Ni2GeSi (Pmn2_1), (100)-oriented surface, film 6.8 angstroms in thickness by SevenNet-0 (machine-learned potential) -> surface energy per unit area 1.3 J/m2
AlBAs2 (R3m), (11-20)-oriented surface, film 12.8 angstroms in thickness by LAK (remark: doubtful: it includes the strain energy of another functional's geometry) -> surface energy per unit area 0.6 J/m2
LuZrPt2Au2 (Cm) by PBEsol -> average DOS within approximately ±0.4 eV of the Fermi level 0.378 states/eV per atom
PtPdTe2S2 (Pm), bromine-on-sulfur substitution (next to 2 Pd and 1 Pt), 1/8 substitution by r²SCAN+rVV10 (remark: doubtful: it includes the strain energy of another functional's geometry) -> substitutional energy 0.1 eV
orthorhombic PdS2, freestanding sheet, layer count 2 by LDA -> VBM depth below vacuum 5.5 eV
cubic Cs3AlF6 (Fm-3m) by PBEsol -> atomic volume 20 Å³/atom; vs expt.: volume 20.26 Å³/atom (diffraction)
CaFe2PAs (I4mm), (100) surface, 5.9 Å film by PBE (remark: doubtful) -> work function φ 4.1 eV
In3As2Sb (P3m1) by MACE-MPA-0 (machine-learned potential) -> formation energy from the elements -0.2 eV/atom